When InAl2AsSb2 in I-4m2, no. 119 is calculated with PET-OMAD-S+D3(BJ) (machine-learned potential), the mean atomic volume is 27.6 Å³ per atom. When Na4I3Br in Pm-3m, no. 221 is calculated with GGA-PBEsol, the mean atomic volume is 31.4 Å³ per atom. When GaAlSb2 in P-4m2 (at 4 GPa) is calculated with GGA-PBEsol, the mean atomic volume is 27.1 Å³ per atom. We ran GGA-PBEsol on Pt2Al3 in P-3m1, no. 164 (under uniaxial strain of -0.5% in the [0001] direction) and found that its mean atomic volume is 15.8 Å³ per atom. When FeB-type ZrSi is calculated with LDA, the mean atomic volume is 16.9 Å³ per atom. When it is measured, the volume is 17.41 Å³/atom (diffraction). We ran LDA on Hf2Si in I4/mcm, no. 140 and found that its mean atomic volume is 17.8 Å³ per atom. When Na2Li in I4/mcm, no. 140 is calculated with r²SCAN, the mean atomic volume is 32.9 Å³ per atom. When ZnSiN2 in P3m1, no. 156 is calculated with PET-OMAD-S (machine-learned potential), the mean atomic volume is 10.5 Å³ per atom. We ran GGA-PBE on β-Mg2Si (under uniaxial strain of -2.4% in the [111] direction) and found that its mean atomic volume is 21.3 Å³ per atom. In experiments on unstrained Mg2Si (Fm-3m), the volume is 21.34 Å³/atom (diffraction). We ran MACE-MPA-0 (machine-learned potential) on Sc3AlN4 in I4/mmm (-0.5% biaxial strain in the (001) plane) and found that its mean atomic volume is 10.7 Å³ per atom. We ran PET-OMat-S (machine-learned potential) on B2 ZrRu in Pm-3m, no. 221 (at 4 GPa) and found that its mean atomic volume is 17.1 Å³ per atom. As measured, ZrRu (Pm-3m) at ambient pressure has a volume of 17.21 Å³/atom (diffraction). When HfZr2N3 in I4/mmm is calculated with r²SCAN, the mean atomic volume is 11.9 Å³ per atom. When VWN2 in Imm2, no. 44 is calculated with r²SCAN, the mean atomic volume is 9.4 Å³ per atom. When tetragonal BaO2 in I4/mmm, no. 139 is calculated with r²SCAN, the mean atomic volume is 16.6 Å³ per atom. When it is measured, the volume is 16.33 Å³/atom (diffraction). We ran MACE-MPA-0+D3(BJ) (machine-learned potential) on 2H-SnS2 in P-3m1, no. 164 (biaxially strained by -0.75% in the (0001) plane) and found that its mean atomic volume is 22.0 Å³ per atom. When rock-salt LaAs in Fm-3m, no. 225 is calculated with GGA-PBEsol, the mean atomic volume is 28.5 Å³ per atom. In experiments on it, the volume is 28.72 Å³/atom (diffraction). When Zn2STe in P3m1, no. 156 is calculated with GGA-PBE, the mean atomic volume is 24.6 Å³ per atom. We ran GGA-PBE on AlB2-type MgB2 in P6/mmm, no. 191 (under uniaxial strain of -0.5% in the [11-20] direction) and found that its mean atomic volume is 9.6 Å³ per atom. In experiments on unstrained MgB2 (P6/mmm), the volume is 9.68 Å³/atom (diffraction). We ran GGA-PBEsol on B2 AuZn in Pm-3m (-0.5% uniaxial strain along [111]) and found that its mean atomic volume is 15.3 Å³ per atom. Experiment gives unstrained AuZn (Pm-3m) a volume of 15.58 Å³/atom (diffraction). We ran GGA-PBE on HfNbC2 in P4/mmm, no. 123 and found that its mean atomic volume is 11.9 Å³ per atom. We ran GFN1-xTB (tight binding) on B8PN7 in P3m1, no. 156 and found that its mean atomic volume is 6.6 Å³ per atom. When kotulskite (PdTe) in P63/mmc (-1.2% uniaxial strain along [0001]) is calculated with GGA-PBEsol, the mean atomic volume is 20.9 Å³ per atom. When unstrained PdTe (P63/mmc) is measured, the volume is 21.17 Å³/atom (diffraction). When RbLaO2 in R-3m (at 7.5 GPa) is calculated with AM05, the mean atomic volume is 17.9 Å³ per atom. When RbLaO2 (R-3m) at ambient pressure is measured, the volume is 19.82 Å³/atom (diffraction). We ran GGA-PBEsol on rhombohedral GeTe (at 4 GPa) and found that its mean atomic volume is 24.3 Å³ per atom. Measurements on GeTe (Fm-3m) at ambient pressure find a volume of 26.81 Å³/atom (diffraction).